Computed values

- Cu2ZnAs2 (C2): r2SCAN+rVV10 volume 17.9 Å³/atom
- GaAuHf (F-43m): r2SCAN meta-GGA volume 20.0 Å³/atom
- Cr2CaTe4 (Fd-3m): r2SCAN+rVV10 volume 30.5 Å³/atom
- ZrBi2CaS6 (C2/c): r2SCAN meta-GGA volume 26.8 Å³/atom
- NbZrBaSe5 (P-1): r2SCAN meta-GGA volume 29.3 Å³/atom
- NbBaN2 (P4/nmm): r2SCAN meta-GGA volume 17.4 Å³/atom
- Mn2Y2O5 (Pnnm): HSE06 hybrid DFT volume 13.6 Å³/atom
- Pd5Fe3 (Cmmm): r2SCAN meta-GGA volume 14.1 Å³/atom
- CoCuBi2O6 (Pnma): r2SCAN+U+rVV10 volume 13.2 Å³/atom
- Ti3Pt5 (Amm2): r2SCAN meta-GGA volume 15.3 Å³/atom [observed: Ti3Pt5 (Ibam): volume = 15.21 Å³/atom (diffraction)]
- NbO (P4/m): r2SCAN meta-GGA volume 13.7 Å³/atom [observed: NbO (Pm-3m): volume = 12.44 Å³/atom (diffraction)]
- SnSb2O7 (Cmmm): r2SCAN+rVV10 volume 13.7 Å³/atom
- CuOsO3 (I4122), no spin: r2SCAN+U volume 12.6 Å³/atom
- In2CaO2 (Ibam): r2SCAN meta-GGA volume 19.5 Å³/atom
- Mo2N3 (P-62m): r2SCAN meta-GGA volume 11.0 Å³/atom
- double perovskite MoMnSr2O6 (P2_1/c): r2SCAN meta-GGA volume 12.7 Å³/atom [observed: volume = 12.81 Å³/atom (diffraction)]
- Ti7LaO12 (Cc): r2SCAN+U volume 11.7 Å³/atom
- MgY2C2 (I4/mmm): r2SCAN meta-GGA volume 18.0 Å³/atom
- Fe2Cu4O5 (C2): HSE06 hybrid DFT volume 14.4 Å³/atom
- Fe2TiAs (I4/mmm): r2SCAN meta-GGA volume 12.2 Å³/atom
- HfPtTeSe6 (P1): r2SCAN+rVV10 volume 26.6 Å³/atom
- BiAl2O5 (Pnma), no spin: r2SCAN+rVV10 volume 10.7 Å³/atom
- Ti3S4F (P1): r2SCAN+rVV10 volume 16.7 Å³/atom
- LiO2 (Cccm): r2SCAN meta-GGA volume 11.6 Å³/atom [observed: LiO2 (Fm-3m): volume = 8.59 Å³/atom (diffraction)]